With DFT-r2SCAN, we obtain for Na₆Cd₄O₂₆S₆ [P3] a mean atomic volume of 12.0 A^3/atom. Calculations on a (011̄8) slab of Hf₂CaN₂ [R3̄m] with DFT-r2SCAN yield a work function φ of 2.86 eV. Calculations on Na replacing Cd in ZnCd₂Te₂Se [Cmc2₁] with derived from HSE06 and from a hydrogen-like model (on r²SCAN+rVV10's band mass) yield a distance from the dopant's acceptor transition level to the nearer of the VBM and CBM of 0.06 eV. Calculations on BiMg₃N [Pm3̄m] with DFT-r2SCAN yield a mean atomic volume of 16.9 A^3/atom. With DFT-r2SCAN, we obtain for ScCa₂O₃ [Immm] a theoretical density of 3.79 g/cm³, an energy above the convex hull of competing phases of 92 meV/atom, a cohesive energy of the solid of 5.92 eV atom⁻¹ and a density of states at the Fermi level of 0.28 per eV per atom. Calculations on a (001) slab of BeCaC [P4/nmm] with DFT-r2SCAN yield a surface energy σ of 0.32 J/m2. With DFT-r2SCAN, we obtain for B2O3 [P1] a shear modulus of elasticity of 10 GPa and an E of 26 GPa. When B2O3 (amorphous) is measured, the shear modulus is 6.9 GPa and the Young's modulus is 17 GPa. With DFT-r2SCAN, we obtain for a (0001) slab of AuPdMo₄N₂ [P3̄m1] a surface energy σ of 1.11 J/m2. With DFT-r2SCAN, we obtain for Al₄CdB₇ [P3̄m1] a magnetic moment per atom of 0.00 μB/atom. With DFT-r2SCAN, we obtain for La₂Ca₃Sb₃O₁₄ [C2/m] an elongation of the Wulff shape of 1.3, a flatness of the equilibrium crystal habit of 1.08, a weighted surface energy γ̄ (Wulff shape) of 1.03 J/m2, an E_f of a 5 nm nanoparticle of -2.480 eV atom⁻¹ and a sphericity Ψ of the equilibrium particle shape of 0.89. Calculations on TaSc₄C₄Br [R3̄m] with DFT-r2SCAN yield a K_0 of 144 GPa. With DFT-r2SCAN, we obtain for a (114) slab of Hf₂Sb [I4/mmm] a work function φ of 3.98 eV. With DFT-r2SCAN, we obtain for CeCa₂LiSeS₃ [Pnma] a shear modulus of elasticity of 30 GPa and an E of 74 GPa. With DFT-r2SCAN, we obtain for a (111̄) slab of SnHfO₄ [P2/c] a surface energy σ of 1.47 J/m2. With r²SCAN+rVV10, we obtain for Os2TiSi [Fm-3m] a magnetic moment per atom of 0.00 μB/atom. Calculations on NiCo₇ [P6̄m2] with DFT-r2SCAN yield a magnetic moment per atom of 1.64 μB/atom. Calculations on PbPdTa₄ [P4/nmm] with r²SCAN+rVV10 yield a calculated electronic band gap of 0.00 eV. With r²SCAN+rVV10, we obtain for a (0001) slab of IrSbI [P3̄m1] a surface energy σ of 0.14 J/m2. Calculations on CaC₃H₃Br₂ [P3̄] with DFT-HSE06 yield a calculated smallest direct band-gap energy E_g,dir of 3.09 eV and a calculated energy gap including spin-orbit interaction of 3.08 eV. Calculations on Eu₂Ca₃C₃P₂ [Pnma] with DFT-r2SCAN yield a K_0 of 58 GPa. With DD-r²SCANH with spin-orbit coupling, we obtain for WAl₂O₆ [P4₂/mnm] a minimum direct energy gap less the fundamental gap with the dielectric-dependent hybrid DD-r²SCANH of 0.00 eV. With DFT-r2SCAN, we obtain for a (111) slab of magnesium metatitanate (MgTiO₃) [Ibca] a surface energy σ of 0.96 J/m2. With DFT-r2SCAN, we obtain for Pb₁₅Zr₁₆O₄₈Te [P1] a magnetic moment per atom of 0.00 μB/atom. With DFT-r2SCAN, we obtain for a (0001) slab of Zn₂Ti₃N₂ [P3̄m1] a surface energy σ of 1.36 J/m2. Calculations on strontia (SrO) [P6₃/mmc] with DFT-HSE06 yield a calculated smallest direct band-gap energy E_g,dir of 4.03 eV, a calculated energy gap including spin-orbit interaction of 4.03 eV, a theoretical density of 4.26 g/cm³ and an energy above the convex hull of competing phases of 63 meV/atom. In the lab, SrO (Fm-3m) shows a density of 5.04 g/cm³. In the lab, SrO (phase not stated) shows a smallest direct gap of 5.79 eV (2 K, at X). In the lab, SrO (rocksalt, Fm-3m) shows a band gap of 6.1 eV (powder, O K-edge XES and XAS). With DFT-r2SCAN, we obtain for In₅Zn₂Pd₄Ni₁₃N₄ [P4/mmm] a shear modulus of elasticity of 65 GPa and an E of 174 GPa. With r²SCAN+U, we obtain for iron oxyfluoride (FeOF) [Pnma] a theoretical density of 4.38 g/cm³ and an energy above the convex hull of competing phases of 15 meV/atom. In experiments on FeOF (rutile, P42/mnm), the density is 4.56 g/cm³ (X-ray density, X-ray cell). With DFT-r2SCAN, we obtain for a (201) slab of Ni₄LaSi [Cmmm] (spin-unpolarized) a work function φ of 3.73 eV. Calculations on RuTi₁₆Mg₁₅O₄₈ [R3] with DFT-r2SCAN yield a shear modulus of elasticity of 94 GPa and an E of 240 GPa. With r²SCAN+rVV10, we obtain for Mg₂Lu₂Si₂Te [R3̄m] a shear modulus of elasticity of 49 GPa and an E of 118 GPa. Calculations on Li3InO3 [P1] with r²SCAN+rVV10 yield a K_0 of 110 GPa. With DFT-r2SCAN, we obtain for Mg₄YbLi₄ [I4/mmm] a magnetic moment per atom of 0.00 μB/atom.